First-principles data

formula & symmetry & system & theory & result & measured \\
\hline
Pt2Si & I4/mmm & -3% biaxial strain in the (001) plane & revPBE & wavenumber of the lowest-lying optical phonon at the Brillouin zone centre (negative if imaginary) 109.2 cm-1 & - \\
epsilon-TiH2 & I4/mmm & - & PBEsol & ρ0 × λ (∥ c) 13.77 10⁻¹⁶ Ω m²; ΔE vs. fluorite phase -2.73 meV per atom & - \\
zinc-blende BeSe & - & under 12 GPa pressure & PBEsol & bulk modulus B0 124 GPa & BeSe (zinc blende (B3), F-43m) at ambient pressure: bulk modulus = 92.2 GPa (powder, 300 K) \\
GaScAl2N4 & R-3m & - & PBEsol & atomic volume 9.3 A^3/atom & - \\
TiSiC2 & P-4m2 & (110) plane strained biaxially by -2.4%, remaining dimensions unchanged & LDA & E_strained − E_unstrained 18.33 meV per atom; average in-plane stress (tensile positive) -11.33 GPa & - \\
clausthalite (PbSe) & - & - & PBE & bulk modulus B0 47 GPa & bulk modulus = 54 GPa (cubic, from elastic constants) \\
LaCu2 intermetallic & P6/mmm & - & WC & electronic DOS in a window of about ±0.2 eV centered on the Fermi energy 0.586 states/eV per atom; average band velocity magnitude at EF 5.638 10⁵ m/s; c12 87.81 GPa; c13 60.54 GPa & - \\
c-BN & - & - & PBEsol & VRH shear modulus G 390.0 GPa; aggregate Young's modulus Y (VRH) 875.1 GPa; c11 792.4 GPa; c12 182.5 GPa; c44 459.8 GPa & shear modulus = 405 GPa (cubic, polycrystal, 298 K), Young's modulus = 900 GPa (cubic, polycrystal, sintered), C11 = 820 GPa (cubic, 298 K), C12 = 190 GPa, C44 = 480 GPa \\